First-principles data

At the PBE+D3 level, ZnAlC in F-43m (remark: doubtful: the cell is unstable against strain in DFT) shows an elastic tensor component C11 of 139.1 GPa, an elastic tensor component C12 of 97.98 GPa and an elastic tensor component C44 of -158.3 GPa.
According to LDA, β-Ti (remark: doubtful: the cell is unstable against strain in DFT) has an elastic tensor component C11 of 114.7 GPa, an elastic tensor component C12 of 125.3 GPa and an elastic tensor component C44 of 37.54 GPa.
At the SevenNet-0 (machine-learned potential) level, AuSb2 in Fm-3m shows an elastic tensor component C11 of 85.08 GPa, an elastic tensor component C12 of 67.57 GPa and an elastic tensor component C44 of -13.30 GPa.
At the EAM (force field) level, FePtPd2 in F-43m, no. 216 shows an elastic tensor component C11 of 152.4 GPa, an elastic tensor component C12 of 182.4 GPa and an elastic tensor component C44 of 64.82 GPa.
According to PET-OMat-S+D3(BJ) (machine-learned potential), Cu2PbSnSe4 in I-4 has an elastic tensor component C11 of 53.44 GPa, an elastic tensor component C12 of 42.62 GPa, an elastic tensor component C13 of 43.20 GPa, an elastic tensor component C33 of 54.63 GPa and an elastic tensor component C44 of -35.43 GPa.
According to SevenNet-0 (machine-learned potential), B1-MoN (remark: doubtful: the cell is unstable against strain in DFT) has an elastic tensor component C11 of 491.3 GPa, an elastic tensor component C12 of 219.2 GPa and an elastic tensor component C44 of -66.90 GPa.
According to PBE, NiFe in Pm-3m (remark: doubtful: the cell is unstable against strain in DFT) has an elastic tensor component C11 of 120.5 GPa, an elastic tensor component C12 of 200.2 GPa and an elastic tensor component C44 of 75.81 GPa.
According to rev-vdW-DF2, PbSiAs2 in R3m, no. 160 (remark: doubtful: the cell is unstable against strain in DFT) has an elastic tensor component C11 of 54.90 GPa, an elastic tensor component C12 of 13.22 GPa, an elastic tensor component C13 of 5.24 GPa, an elastic tensor component C33 of 31.40 GPa and an elastic tensor component C44 of -6.36 GPa.
According to SevenNet-0 (machine-learned potential), SrPdCdCu in F-43m, no. 216 has an elastic tensor component C11 of 77.57 GPa, an elastic tensor component C12 of 53.16 GPa and an elastic tensor component C44 of -184.3 GPa.
At the PET-OMAD-S (machine-learned potential) level, YAlPAs in R3m, no. 160 (remark: doubtful: the cell is unstable against strain in DFT) shows an elastic tensor component C11 of 82.30 GPa, an elastic tensor component C12 of 42.01 GPa, an elastic tensor component C13 of 42.18 GPa, an elastic tensor component C33 of 121.4 GPa and an elastic tensor component C44 of 0.00 GPa.
At the SevenNet-l3i5 (machine-learned potential) level, NiSn in Pm-3m, no. 221 shows an elastic tensor component C11 of 93.41 GPa, an elastic tensor component C12 of 83.73 GPa and an elastic tensor component C44 of -5.10 GPa.
At the PET-MAD-S 1.6 (machine-learned potential) level, Li2CuAs in Fm-3m, no. 225 (in the unit cell of Li2CuSb) shows an elastic tensor component C11 of 7.26 GPa, an elastic tensor component C12 of 37.41 GPa and an elastic tensor component C44 of 42.05 GPa.
At the PBEsol level, rhombohedral LaAlO3 in R-3c, no. 167 (remark: doubtful: the cell is unstable against strain in DFT) shows an elastic tensor component C11 of 266.1 GPa, an elastic tensor component C12 of 219.1 GPa, an elastic tensor component C13 of 97.12 GPa, an elastic tensor component C33 of 407.6 GPa and an elastic tensor component C44 of 88.48 GPa. As measured, it has a C11 of 337 GPa (Brillouin scattering and ultrasound), a C12 of 151 GPa (Brillouin scattering and ultrasound), a C13 of 93 GPa (Brillouin scattering and ultrasound), a C33 of 411 GPa (Brillouin scattering and ultrasound) and a C44 of 121 GPa (Brillouin scattering and ultrasound).
At the PET-OMat-S (machine-learned potential) level, Pd3P in I-4 shows an elastic tensor component C11 of 147.4 GPa, an elastic tensor component C12 of 194.2 GPa, an elastic tensor component C13 of 140.5 GPa, an elastic tensor component C33 of 201.7 GPa and an elastic tensor component C44 of 27.17 GPa.
At the PBEsol level, bcc Co (remark: doubtful: the cell is unstable against strain in DFT) shows an elastic tensor component C11 of 222.2 GPa, an elastic tensor component C12 of 248.3 GPa and an elastic tensor component C44 of 165.6 GPa.
According to SevenNet-0+D3(BJ) (machine-learned potential), LiKTa2O6 in R3, no. 146 has an elastic tensor component C11 of 173.5 GPa, an elastic tensor component C12 of 26.10 GPa, an elastic tensor component C13 of 54.10 GPa, an elastic tensor component C33 of 221.9 GPa and an elastic tensor component C44 of 4.76 GPa.
According to PBE, cuprite (Cu2O) has an elastic tensor component C11 of 103.5 GPa, an elastic tensor component C12 of 101.2 GPa and an elastic tensor component C44 of -6.89 GPa. As measured, Cu2O (Pn-3m) has a C11 of 121 GPa (cuprite, simple cubic, quoted earlier experiment), a C12 of 100.3 GPa (pulse-echo) and a C44 of 12.14 GPa (293 K, ultrasonic pulse echo).
According to GFN1-xTB (tight binding), ZrSi5C6 in P3m1, no. 156 (remark: doubtful: the cell is unstable against strain in DFT) has an elastic tensor component C11 of 347.5 GPa, an elastic tensor component C12 of 111.1 GPa, an elastic tensor component C13 of 81.35 GPa, an elastic tensor component C33 of 345.5 GPa and an elastic tensor component C44 of -58.54 GPa.
According to PBEsol, ScAlO3 in R-3c (remark: doubtful: the cell is unstable against strain in DFT) has an elastic tensor component C11 of 64.79 GPa, an elastic tensor component C12 of 541.1 GPa, an elastic tensor component C13 of 94.29 GPa, an elastic tensor component C33 of 321.6 GPa and an elastic tensor component C44 of 105.4 GPa.
At the MACE-MPA-0 (machine-learned potential) level, SbGa2AlP4 in P-4m2, no. 115 shows an elastic tensor component C11 of 112.6 GPa, an elastic tensor component C12 of 36.84 GPa, an elastic tensor component C13 of 53.68 GPa, an elastic tensor component C33 of 84.01 GPa and an elastic tensor component C44 of -102.6 GPa.
According to MACE-MPA-0 (machine-learned potential), Pb2HfTiO6 in P4mm, no. 99 has an elastic tensor component C11 of 240.1 GPa, an elastic tensor component C12 of 75.12 GPa, an elastic tensor component C13 of 80.41 GPa, an elastic tensor component C33 of 104.3 GPa and an elastic tensor component C44 of -125.6 GPa.
At the MACE-MPA-0 (machine-learned potential) level, PtCuAl2 in P4mm, no. 99 shows an elastic tensor component C11 of 117.6 GPa, an elastic tensor component C12 of 133.9 GPa, an elastic tensor component C13 of 94.25 GPa, an elastic tensor component C33 of 303.1 GPa and an elastic tensor component C44 of 67.16 GPa.
At the PBEsol level, AgAsO3 in R3m (remark: doubtful: the cell is unstable against strain in DFT) shows an elastic tensor component C11 of 23.23 GPa, an elastic tensor component C12 of 68.44 GPa, an elastic tensor component C13 of -1.77 GPa, an elastic tensor component C33 of 27.17 GPa and an elastic tensor component C44 of -76.29 GPa.
According to r2SCAN, PtCu2 in Fm-3m, no. 225 has an elastic tensor component C11 of 137.8 GPa, an elastic tensor component C12 of 142.8 GPa and an elastic tensor component C44 of -1.96 GPa.
According to SevenNet-0 (machine-learned potential), In in Fm-3m has an elastic tensor component C11 of 31.98 GPa, an elastic tensor component C12 of 29.36 GPa and an elastic tensor component C44 of -0.27 GPa.
At the SevenNet-l3i5 (machine-learned potential) level, EuSiN2 in P3m1 shows an elastic tensor component C11 of 143.6 GPa, an elastic tensor component C12 of 66.69 GPa, an elastic tensor component C13 of 33.77 GPa, an elastic tensor component C33 of 159.6 GPa and an elastic tensor component C44 of -18.78 GPa.
According to PET-MAD-S 1.6 (machine-learned potential), TiWCO in R3m, no. 160 has an elastic tensor component C11 of 296.1 GPa, an elastic tensor component C12 of 198.8 GPa, an elastic tensor component C13 of 120.4 GPa, an elastic tensor component C33 of 188.0 GPa and an elastic tensor component C44 of -461.3 GPa.
According to MACE-MPA-0 (machine-learned potential), ZrNbO4 in P-4m2, no. 115 has an elastic tensor component C11 of 314.8 GPa, an elastic tensor component C12 of 225.0 GPa, an elastic tensor component C13 of 83.55 GPa, an elastic tensor component C33 of 280.8 GPa and an elastic tensor component C44 of -36.22 GPa.
According to LDA, InAg3Li4S4 in P-43m (remark: doubtful: the cell is unstable against strain in DFT) has an elastic tensor component C11 of 80.47 GPa, an elastic tensor component C12 of 47.28 GPa and an elastic tensor component C44 of -11.16 GPa.
At the PET-MAD-S 1.6 (machine-learned potential) level, VWO4 in I-4m2, no. 119 shows an elastic tensor component C11 of 566.7 GPa, an elastic tensor component C12 of 157.6 GPa, an elastic tensor component C13 of 43.39 GPa, an elastic tensor component C33 of 309.9 GPa and an elastic tensor component C44 of -22.93 GPa.
At the SevenNet-l3i5 (machine-learned potential) level, Na2Sn2O5 in P4/mmm (remark: doubtful: the cell is unstable against strain in DFT) shows an elastic tensor component C11 of 139.8 GPa, an elastic tensor component C12 of 175.6 GPa, an elastic tensor component C13 of 41.57 GPa, an elastic tensor component C33 of 111.1 GPa and an elastic tensor component C44 of 22.90 GPa.
At the SevenNet-l3i5 (machine-learned potential) level, MnCoNi in I4mm, no. 107 (remark: not the ground state) shows an elastic tensor component C11 of 120.2 GPa, an elastic tensor component C12 of 153.7 GPa, an elastic tensor component C13 of 121.5 GPa, an elastic tensor component C33 of 215.3 GPa and an elastic tensor component C44 of 151.0 GPa.